Simulation summary

rock-salt AgBr [Fm-3m]; MS2; cell parameter a 5.756 Å; vs lab value: a = 5.76 Å
NaCl-type CaSe; HSEsol; cell parameter a 5.882 Å; vs lab value: a = 5.91 Å (host lattice for dilute Eu2+ doping)
Sc₅Pb₃ [P6₃/mcm]; revPBE; cell parameter a 8.623 Å; lattice parameter c 6.252 Å; vs lab value: a = 8.467, c = 6.158 Å (diffraction)
filled skutterudite LaFe₄Sb₁₂; r2SCAN0; cell parameter a 9.306 Å; vs lab value: a = 9.139 Å
Ni₃B [Pnma]; revTPSS; cell parameter a 5.122 Å; cell parameter along the b axis 6.524 Å; lattice parameter c 4.320 Å; vs lab value: a = 5.227, b = 6.613, c = 4.39 Å (powder XRD, on the paper's own axes)
perovskite KZnF₃; rVV10; cell parameter a 4.099 Å; vs lab value: a = 4.055 Å (cubic perovskite, X-ray diffraction)
Rb2TeI6 [Fm-3m]; B3LYP; cell parameter a 12.185 Å
rock salt EuS [Fm3̄m]; DFT-HSE06; cell parameter a 5.974 Å; vs lab value: a = 5.96 Å (NaCl type)
kesterite-type Cu₂ZnGeSe₄; DFT-PBEsol; cell parameter a 5.573 Å; lattice parameter c 11.085 Å; vs lab value: a = 5.607, c = 11.04 Å (powder XRD)
Ba₄Ga₄SnSe₁₂ [P4̄2₁c]; DFT-HSE06; cell parameter a 13.812 Å; lattice parameter c 6.529 Å; vs lab value: a = 13.607, c = 6.51 Å (tetragonal)
AlB2-type ZrB₂ [P6/mmm]; SCAN; cell parameter a 3.162 Å; lattice parameter c 3.553 Å; vs lab value: a = 3.169, c = 3.53 Å
xenotime YbPO₄; DFT-r2SCAN; cell parameter a 6.823 Å; lattice parameter c 5.974 Å; vs lab value: a = 6.809, c = 5.964 Å (xenotime)
UO [Fm-3m]; DFT-HSE06; cell parameter a 4.884 Å; vs lab value: a = 4.92 Å (NaCl type, 298 K)
Co₃Al₂Si₃O₁₂ [Ia3̄d]; HSEsol; cell parameter a 11.356 Å; vs lab value: a = 11.459 Å (diffraction)
wurtzite-derived ZnSiN₂; r2SCANh; cell parameter a 5.226 Å; cell parameter along the b axis 6.247 Å; lattice parameter c 5.010 Å; vs lab value: a = 5.246, b = 6.28, c = 5.022 Å (powder XRD, on the paper's own axes)
SrB₆ [Pm3̄m]; r2SCAN+D3; cell parameter a 4.174 Å; vs lab value: a = 4.19 Å (cubic hexaboride)
monoclinic KClO₃ [P2₁/m]; DFT-PBEsol; cell parameter a 4.645 Å; cell parameter along the b axis 5.601 Å; lattice parameter c 7.081 Å; unit cell parameter beta 109.14 deg; vs lab value: a = 4.657, b = 5.591, c = 7.099 Å (single crystal, single-crystal X-ray diffraction, on the paper's own axes)
anglesite (PbSO4) [Pnma]; BEEF-vdW; cell parameter a 8.595 Å; cell parameter along the b axis 5.560 Å; lattice parameter c 7.147 Å; vs lab value: a = 8.48 Å (synchrotron powder XRD, on the paper's own axes)
Mn₇SiO₁₂ [I4₁/acd]; DFT (LDA); cell parameter a 9.246 Å; lattice parameter c 18.225 Å; vs lab value: a = 9.408, c = 18.668 Å (braunite)
CsCl-type ZrCo; B3LYP; cell parameter a 3.260 Å; vs lab value: a = 3.194 Å (diffraction)
α-Sr3(PO4)2 [R-3m]; r2SCAN+rVV10; cell parameter a 5.362 Å; lattice parameter c 19.746 Å; vs lab value: a = 5.39 Å (single crystal, single-crystal diffraction)
stannite-type Cu₂CoSnS₄; DFT-r2SCAN; cell parameter a 5.388 Å; lattice parameter c 10.710 Å; vs lab value: a = 5.396, c = 10.789 Å (diffraction)
dhcp La [P6₃/mmc]; vdW-DF3-opt2; cell parameter a 3.691 Å; lattice parameter c 11.810 Å; vs lab value: a = 3.762 Å (α, close-packed hexagonal, 298 K)
TlTaS3 [Pnma]; r2SCAN+D4; cell parameter a 9.254 Å; cell parameter along the b axis 3.509 Å; lattice parameter c 14.336 Å; vs lab value: a = 9.228, b = 3.503, c = 14.209 Å (diffraction, on the paper's own axes)